Simulation summary

Al$_{2}$InN$_{3}$ in #119, +3% [110] uniaxial strain, lateral dimensions fixed
functional: HSE06
calculated VBM–CBM gap: 2.73 eV

ordered Al$_{0.75}$Ga$_{0.25}$O in #1
functional: PBEsol
calculated VBM–CBM gap: 2.35 eV

Ru$_{5}$PdTa$_{2}$Si$_{4}$ in #139
functional: PBEsol
calculated VBM–CBM gap: 0.00 eV

CrTi$_{2}$ in #63, at 2 GPa
functional: HSE06
calculated VBM–CBM gap: 0.00 eV

ZrSnSe2Te2 in Pm
functional: rev-vdW-DF2
calculated VBM–CBM gap: 0.00 eV

Zn$_{4}$Cu$_{6}$VTa in #139
functional: SOGGA
calculated VBM–CBM gap: 0.00 eV

AlRuZr in #189
functional: optB86b-vdW
calculated VBM–CBM gap: 0.00 eV

monoclinic SiAs in C2/m, at 6 GPa
functional: DD-PBE0
calculated VBM–CBM gap: 0.60 eV
measured: SiAs (C2/m) at ambient pressure: band gap = 1.45 eV (powder, diffuse reflectance)

BaAu2Sn2 in P21/m
functional: HSE06
calculated VBM–CBM gap: 0.00 eV

AuLi$_{3}$Cl$_{4}$ in #160
functional: HSE06
calculated VBM–CBM gap: 3.00 eV

YPt4CuGa2 in P4/mmm, on the lattice of YRh4CuGa2
functional: HSE06
calculated VBM–CBM gap: 0.00 eV

La$_{2}$Al in #123, using the MgLa$_{2}$ cell parameters
functional: LDA (VWN)
calculated VBM–CBM gap: 0.00 eV

Al$_{4}$N$_{3}$Sb in #8
functional: HSE06
calculated VBM–CBM gap: 0.00 eV

Zr3Mo in P4/nmm
functional: HSE06
calculated VBM–CBM gap: 0.00 eV

Zn$_{3}$AuLa in #107, using the SrAuZn$_{3}$ cell parameters
functional: HSE06
calculated VBM–CBM gap: 0.00 eV

CdCaSe$_{2}$ in #166
functional: EV93
calculated VBM–CBM gap: 2.21 eV

Ba2ZnO3 in Immm
functional: MGGAC
calculated VBM–CBM gap: 2.50 eV

8H-SiC in #186, at 5 GPa
functional: DD-RSH-CAM
calculated VBM–CBM gap: 2.89 eV
measured: SiC (8H, P63mc) at ambient pressure: band gap = 2.86 eV (indirect, exciton gap)

BaAs$_{3}$ in #12, biaxially strained by -0.8% in the (001) plane
functional: PBEsol
calculated VBM–CBM gap: 0.00 eV

CdTe
functional: MN15
calculated VBM–CBM gap: 2.41 eV
measured: band gap = 1.45 eV (298 K)

Rb2SrPb2Se4 in C2/m
functional: PBEsol
calculated VBM–CBM gap: 1.05 eV

Cu$_{2}$InBa in #160
functional: r2SCAN
calculated VBM–CBM gap: 0.00 eV

SnSTe in #12, biaxially strained by +0.8% in the (100) plane
functional: HSE06
calculated VBM–CBM gap: 0.00 eV

In2Al2PAs3 in R3m
functional: HISS
calculated VBM–CBM gap: 2.00 eV